Simulation summary

| formula | space group | case | theory | remark | result | experimental value |
|---|---|---|---|---|---|---|
| trirutile-type nickel tantalate | - | Al atom occupying a Ni lattice site (Al_Ni), 1 out of 4 | DD-r2SCANH | - | calculated largest energy gap near the Fermi level 3.290 eV; calculated highest occupied to lowest unoccupied eigenvalue gap 0.000 eV; M_tot per cell 5 Bohr magnetons; maximum site-projected spin moment 1.745 Bohr magnetons | - |
| baddeleyite-type TaNO | - | Sb atom occupying a N lattice site (Sb_N), 1 out of 16 | TM | doubtful | calculated largest energy gap near the Fermi level 0.718 eV | undoped TaNO (P21/c): band gap = 2.5 eV |
| hexagonal barium metatitanate | P63/mmc, no. 194 | - | hybrid DFT (HSE06) | - | calculated largest energy gap near the Fermi level 3.321 eV; calculated highest occupied to lowest unoccupied eigenvalue gap 3.321 eV | BaTiO3 (perovskite, P4mm): band gap = 3.3 eV (approximate) |
| AlCrF6 | P-31c, no. 163 | Hg atom occupying an Al lattice site (Hg_Al), 1 out of 6 | r2SCAN+rVV10 | - | calculated largest energy gap near the Fermi level 2.968 eV; calculated highest occupied to lowest unoccupied eigenvalue gap 0.000 eV | - |
| Zn3S2Se | P3m1, no. 156 | As atom occupying a Se lattice site (As_Se), 1 out of 4 | hybrid DFT (HSE06) | doubtful | calculated largest energy gap near the Fermi level 2.017 eV; M_tot per cell 0.000 Bohr magnetons; maximum site-projected spin moment 0.000 Bohr magnetons | - |
| Pb6S4SeTe | Cm | neutral Pb vacancy (next to 1 S, 2 Se and 2 Te), 36-atom cell | mBEEF | - | calculated largest energy gap near the Fermi level 0.992 eV; calculated highest occupied to lowest unoccupied eigenvalue gap 0.992 eV | - |
| TiYSi2O7 | C2, no. 5 | neutral O vacancy (V_O) (site 4 of 4), 33-atom supercell | r2SCAN+D3(BJ) | doubtful | calculated largest energy gap near the Fermi level 1.550 eV | - |
| β-B3Si | - | Bi atom occupying a Si lattice site (Bi_Si) (site 1 of 2), 1 out of 16 | hybrid DFT (HSE06) | - | calculated largest energy gap near the Fermi level 1.748 eV; calculated highest occupied to lowest unoccupied eigenvalue gap 0.000 eV | undoped B3Si (Imma): band gap = 2.0 eV (diffuse reflectance) |
| ZnCdMgS3 | C2, no. 5 | Al atom occupying a Cd lattice site (Al_Cd), 1 out of 5 | hybrid DFT (HSE06) | - | calculated largest energy gap near the Fermi level 3.113 eV; calculated highest occupied to lowest unoccupied eigenvalue gap 0.000 eV | - |
| ScZnRhO4 | Imma | neutral Zn-on-Sc antisite, 28-atom cell | r2SCAN+rVV10 | - | calculated largest energy gap near the Fermi level 1.181 eV; calculated highest occupied to lowest unoccupied eigenvalue gap 0.000 eV | - |
| SnRhMnTi | F-43m, no. 216 | neutral Sn vacancy (V_Sn), 32-atom supercell | CAM-B3LYP | - | calculated largest energy gap near the Fermi level 2.210 eV; calculated highest occupied to lowest unoccupied eigenvalue gap 2.210 eV; M_tot per cell 14 Bohr magnetons; maximum site-projected spin moment 3.919 Bohr magnetons | - |
| FeNaS2O8 | C2/m, no. 12 | - | GAM | not the ground state | calculated largest energy gap near the Fermi level 0.958 eV; calculated highest occupied to lowest unoccupied eigenvalue gap 0.958 eV | - |
| alpha-divanadium pentoxide | Pmmn, no. 59 | - | HISS | doubtful: it relaxed to a cell whose proportions differ from the given one's by over 8% | calculated largest energy gap near the Fermi level 4.545 eV; calculated highest occupied to lowest unoccupied eigenvalue gap 4.545 eV | optical gap = 2.38 eV (orthorhombic layered (Pmmn), optical reflectance) |
| cubic perovskite potassium trifluoronickelate | - | - | hybrid DFT (HSE06) | - | calculated largest energy gap near the Fermi level 6.255 eV; calculated highest occupied to lowest unoccupied eigenvalue gap 6.255 eV; maximum site-projected spin moment 1.760 Bohr magnetons | band gap = 6.2 eV (cubic perovskite, approximate value), ordered moment = 1.9 μB (perovskite, for Ni, neutron diffraction) |
| Rb3SbF6 | R3, no. 146 | Zn atom occupying a Sb lattice site (Zn_Sb), 1 out of 4 | vdW-DF2 | - | calculated largest energy gap near the Fermi level 3.991 eV; calculated highest occupied to lowest unoccupied eigenvalue gap 0.000 eV | - |
| ilmenite-type calcium metastannate | - | S atom occupying an O lattice site (S_O), 1 out of 24 | evGW0@PBEsol | - | calculated largest energy gap near the Fermi level 4.583 eV; calculated highest occupied to lowest unoccupied eigenvalue gap 4.583 eV | undoped CaSnO3 (R-3): band gap = 4.4 eV (powder, optical absorption) |
| SnAg2BeSe4 | I-42m, no. 121 | - | HSE12 | - | calculated largest energy gap near the Fermi level 1.044 eV; calculated highest occupied to lowest unoccupied eigenvalue gap 1.044 eV | - |
| TaLi7O6 | R3, no. 146 | Si atom occupying a Li lattice site (Si_Li) (site 3 of 3), Si doping level: 3.57% | DFT (r2SCAN) | - | calculated largest energy gap near the Fermi level 2.203 eV; calculated highest occupied to lowest unoccupied eigenvalue gap 1.021 eV | - |
| W3Se2Te4 | P-6m2, no. 187 | Br atom occupying a Se lattice site (Br_Se), 1 out of 8 | DFT (r2SCAN) | doubtful | calculated largest energy gap near the Fermi level 0.312 eV | - |
| PdSiS3 | C2/m, no. 12 | - | hybrid DFT (HSE06) | - | calculated largest energy gap near the Fermi level 2.324 eV; calculated highest occupied to lowest unoccupied eigenvalue gap 2.324 eV | - |
| Al3InB2As6 | P1, no. 1 | Hg atom occupying a B lattice site (Hg_B) (site 1 of 2), 1 out of 4 | DFT (r2SCAN) | - | calculated largest energy gap near the Fermi level 0.409 eV; calculated highest occupied to lowest unoccupied eigenvalue gap 0.000 eV | - |
| Cd3SSe2 | P31m | P substituting for Se (site 2 of 2), 1 in 12 | hybrid DFT (HSE06) | - | calculated largest energy gap near the Fermi level 1.648 eV; calculated highest occupied to lowest unoccupied eigenvalue gap 0.000 eV | - |
| LiNbO3-type zinc metagermanate | - | Se atom occupying an O lattice site (Se_O), 1 out of 24 | hybrid DFT (HSE06) | - | calculated largest energy gap near the Fermi level 2.269 eV; calculated highest occupied to lowest unoccupied eigenvalue gap 2.269 eV | - |
| BaH2TeO2F4 | Pmn21, no. 31 | Al atom occupying a Te lattice site (Al_Te), 1 out of 4 | DFT (PBEsol) | - | calculated largest energy gap near the Fermi level 3.814 eV; calculated highest occupied to lowest unoccupied eigenvalue gap 0.441 eV | undoped BaH2TeO2F4 (Pmn21): optical gap = 5.9 eV |
| Mn2MgP2O8F2 | P1, no. 1 | neutral Mn vacancy (V_Mn) (site 2 of 2), 30-atom supercell | B1WC | - | calculated largest energy gap near the Fermi level 1.394 eV; calculated highest occupied to lowest unoccupied eigenvalue gap 1.394 eV; M_tot per cell 9 Bohr magnetons; maximum site-projected spin moment 2.950 Bohr magnetons | - |
| W2BaO6 | C2/m, no. 12 | Mn atom occupying a W lattice site (Mn_W), 1 out of 8 | hybrid DFT (HSE06) | - | calculated largest energy gap near the Fermi level 1.952 eV; calculated highest occupied to lowest unoccupied eigenvalue gap 1.952 eV; M_tot per cell 5 Bohr magnetons; maximum site-projected spin moment 4.526 Bohr magnetons | - |
| monoclinic As2Se3 | P21/c | Pb substituting for As (site 2 of 2), 1 in 16 | r2SCAN+rVV10 | - | calculated largest energy gap near the Fermi level 1.243 eV; calculated highest occupied to lowest unoccupied eigenvalue gap 0.000 eV | undoped As2Se3 (monoclinic, P21/c): optical gap = 2.0 eV (single crystal, 10 K, direct-transition fit to absorption edge) |
| InAl2BP4 | Pm | - | evGW0@PBEsol | - | calculated largest energy gap near the Fermi level 1.215 eV; calculated highest occupied to lowest unoccupied eigenvalue gap 1.215 eV | - |
| Al2In2AsSb3 | P-4m2, no. 115 | neutral As antisite on the Sb site (As_Sb) (next to 4 In), 32-atom supercell | hybrid DFT (HSE06) | - | calculated largest energy gap near the Fermi level 0.708 eV; calculated highest occupied to lowest unoccupied eigenvalue gap 0.708 eV | - |
| AgCsO | I4/mmm, no. 139 | - | r2SCAN+D3(BJ) | - | calculated largest energy gap near the Fermi level 1.859 eV; calculated highest occupied to lowest unoccupied eigenvalue gap 1.859 eV | - |
| WZn2O4 | C2/c, no. 15 | Ag atom occupying a Zn lattice site (Ag_Zn), 1 out of 8 | hybrid DFT (HSE06) | - | calculated largest energy gap near the Fermi level 0.835 eV; calculated highest occupied to lowest unoccupied eigenvalue gap 0.000 eV | - |
| iridium dinitride | P21/c, no. 14 | Nb atom occupying an Ir lattice site (Nb_Ir), Nb doping level: 4.17% | DD-RSH-CAM | - | calculated largest energy gap near the Fermi level 0.819 eV; calculated highest occupied to lowest unoccupied eigenvalue gap 0.819 eV | - |